Calculated properties

| Crystal | Space group | System | Theory | Remark | Result | experiment |
|---|---|---|---|---|---|---|
| GeHfO₄ | Cmmm | -0.8% axial strain in the [001] direction | SevenNet-l3i5 (machine-learned potential) | without LO-TO splitting | highest zone-center phonon 759 cm-1 | - |
| Mo₃Pd | Pm3̄m | same cell size and shape as Mo₃Ni | GGA-PBE | doubtful | mean Fermi velocity 6.048 10⁵ m/s | - |
| In3GaTe4 | I-42m | - | r²SCAN | - | volume 32.2 Å³/atom | - |
| InSb (indium(III) antimonide) | P4/nmm | - | r²SCAN | doubtful: it includes the strain energy of another functional's geometry | formation energy 0.18 eV/atom | InSb (F-43m): formation enthalpy = -30.5 kJ/mol, or -0.158 eV/atom |
| AlB₃P₄ | P4̄3m | +1% axial strain in the [111] direction | GGA-PBEsol | without LO-TO splitting | highest zone-center phonon 696 cm-1 | - |
| SnGe5S3Se3 | - | sheet | GGA-PBE | doubtful: the k-points may have missed a band edge, or a crossing of bands | electron effective mass 0.18 m_e | - |
| RuPdSi4 | R-3m | -1% biaxial strain in the (0001) plane | GGA-PBE | - | strain normal to the (0001) plane 1.098 % | - |
| Al₂NiRh | P4/mmm | - | GGA-PBEsol | - | volume 12.5 Å³/atom | - |
| ScTaO₄ (scandium tantalate) | Cmc2₁ | at 12 gigapascals | GGA-PBEsol | - | longest distance from O to its first shell of neighbours 2.156 Å; change in volume -9.514 % | - |
| As₅Ga₅InSb | P3m1 | +2.4% (0001) biaxial strain | r²SCAN | - | lattice constant a 4.200 Å; lattice constant c 20.19 Å; density 5.166 g/cm³; mean distance to the nearest neighbour 2.505 Å; shortest distance from In to its first shell of neighbours 2.608 Å; longest distance from In to its first shell of neighbours 2.653 Å | - |
| MoN₆Ta₅ | P6̄m2 | - | r²SCAN | - | volume 10.7 Å³/atom | - |
| AlGaInN₄Sc | Imma | +1.6% (010) biaxial strain | GGA-PBEsol | - | volume 10.6 Å³/atom | - |
| Ga₂Se₂Te | R3m | same cell size and shape as Sb₂Se₂Te | MS2 | doubtful | density of states within about 0.2 eV of the Fermi level 0.342 states/eV per atom | - |
| Li₂NbO₆Sb | R3̄ | - | SevenNet-l3i5 (machine-learned potential) | - | elastic constant C44 101.9 GPa; Poisson's ratio (Hill average) 0.247; longitudinal speed of sound in a polycrystal 7.256 km/s; transverse speed of sound in a polycrystal 4.207 km/s; elastic Debye temperature 625.9 K | - |
| Sc4Al3N7 | R3m | - | SCAN | - | hole mass (harmonic mean over directions) 0.455 m_e | - |
| GeN₄Si₂ | Cc | +2% (001) biaxial strain | GGA-PBEsol | - | electron effective mass 0.39 m_e | - |